{"formula": "TiNb2S6", "sg": "#164", "xc": "vdW-DF3-opt2", "V/N [Å³ per atom]": 18.6}
{"formula": "Sr2MgCdSb2Te", "sg": "R3m", "xc": "r2SCAN+rVV10", "V/N [Å³ per atom]": 32.0}
{"formula": "Pb3BiTe4", "sg": "#221", "xc": "r2SCAN+rVV10", "V/N [Å³ per atom]": 34.1}
{"formula": "Cs2PbW3O12", "sg": "#155", "xc": "r²SCAN", "V/N [Å³ per atom]": 16.1}
{"formula": "Ba2AuI3", "sg": "#11", "xc": "r2SCANh", "V/N [Å³ per atom]": 39.8}
{"formula": "InSCl", "sg": "R3m", "xc": "r2SCAN+rVV10", "V/N [Å³ per atom]": 24.6}
{"formula": "Y2RuIr", "sg": "#123", "xc": "r²SCAN", "V/N [Å³ per atom]": 19.7}
{"formula": "Tl3BiSe3", "sg": "#160", "xc": "r²SCAN", "V/N [Å³ per atom]": 32.0}
{"formula": "NiCuZn2", "sg": "#139", "xc": "r²SCAN", "V/N [Å³ per atom]": 12.0}
{"formula": "Sc2TaSn2N2", "sg": "#187", "xc": "r²SCAN", "V/N [Å³ per atom]": 15.9}
{"formula": "HgAu2SiTe4", "sg": "#121", "xc": "r2SCAN+rVV10", "V/N [Å³ per atom]": 30.4}
{"formula": "1T'-TaTe2", "sg": "C2/m", "xc": "r2SCAN+rVV10", "V/N [Å³ per atom]": 26.7, "measured": "volume 26.32 Å³/atom (diffraction)"}
{"formula": "Tl2TeO3", "sg": "P21/c", "xc": "r²SCAN", "V/N [Å³ per atom]": 20.7, "measured": "Tl2TeO3 (Pban): volume 20.17 Å³/atom (298 K, diffraction)"}
{"formula": "ZrGeSi", "sg": "#63", "xc": "PBEsol", "V/N [Å³ per atom]": 17.1}
{"formula": "NiAu30ZnTl16As4P28", "sg": "#6", "xc": "r²SCAN", "V/N [Å³ per atom]": 21.6}
{"formula": "GeMoS2Cl4", "sg": "P312", "xc": "r2SCAN+rVV10", "V/N [Å³ per atom]": 26.9}
{"formula": "Fe2Rh3Al", "sg": "#164", "xc": "r²SCAN", "V/N [Å³ per atom]": 13.3}
{"formula": "ScHf6TiN10", "sg": "#2", "xc": "r²SCAN", "V/N [Å³ per atom]": 12.5}
{"formula": "KNa2BiTe3", "sg": "#198", "xc": "r2SCAN+rVV10", "V/N [Å³ per atom]": 33.5}
{"formula": "CsFe14Co12Ga4", "sg": "#123", "xc": "r²SCAN", "V/N [Å³ per atom]": 13.9}
{"formula": "marcasite-type RuTe2", "sg": "Pnnm", "xc": "r2SCAN+rVV10", "V/N [Å³ per atom]": 22.9, "measured": "volume 22.66 Å³/atom (diffraction)"}
{"formula": "W2Re3", "sg": "#136", "xc": "r²SCAN", "V/N [Å³ per atom]": 15.4}
{"formula": "NaCa6MnW8O32", "sg": "#1", "xc": "r2SCAN+U+rVV10", "V/N [Å³ per atom]": 12.5}
{"formula": "Cu6Mg4TaAsO12", "sg": "C2/m", "xc": "r²SCAN", "V/N [Å³ per atom]": 11.4}